Calculated properties

K3TaS4 [I-43m, #217] was studied in r²SCAN, where its V/N equals 29.2 Å3/atom. In experiments on K3TaS4 (Pnma), the volume is 29.71 Å³/atom (293 K, diffraction).

Within r2SCAN+rVV10, WOBr2 [C2/m, #12] is found to have a V/N of 21.5 Å3/atom.

Within r2SCAN+rVV10, ammonia gallane [R3m, #160] is found to have a V/N of 9.6 Å3/atom.

In3Se2Cl5 [P3] was studied in HSE06+D3, where its V/N equals 25.8 Å3/atom.

Sn2F [P-3m1, #164] was studied in r2SCAN+rVV10, where its V/N equals 24.9 Å3/atom.

Pt5SnP [P4/mmm, #123] was studied in r²SCAN, where its V/N equals 15.9 Å3/atom.

niobium pentachloride [I4/m, #87] was studied in r2SCAN+rVV10, where its V/N equals 25.8 Å3/atom. Experimentally, NbCl5 (C2/m) has a volume of 26.88 Å³/atom (diffraction).

Within r²SCAN, BaTe4O12 [Im-3] is found to have a V/N of 14.1 Å3/atom.

Within r²SCAN, ThSnS [P4/nmm, #129] is found to have a V/N of 24.9 Å3/atom.

Within r2SCAN+D4, GeOF2 [C2/c, #15] is found to have a V/N of 10.6 Å3/atom.

YbGa6 [P4/nbm, #125] was studied in r²SCAN, where its V/N equals 19.3 Å3/atom.

AgScTe2 [R-3m, #166] was studied in r2SCAN+rVV10, where its V/N equals 26.5 Å3/atom.

K2ZrAs2O6 [R-3m, #166] was studied in HSE06, where its V/N equals 15.9 Å3/atom.

Li2MgPb [F-43m, #216] was studied in r²SCAN, where its V/N equals 20.2 Å3/atom. Experimentally, Li2MgPb (Fm-3m) has a volume of 19.49 Å³/atom (diffraction).

Within r²SCAN, LaIrAsO [P4/nmm, #129] is found to have a V/N of 18.2 Å3/atom.

LiSrSb [P63/mmc, #194] was studied in HSE06, where its V/N equals 28.0 Å3/atom. Experimentally, LiSrSb (Pnma) has a volume of 27.29 Å³/atom (diffraction).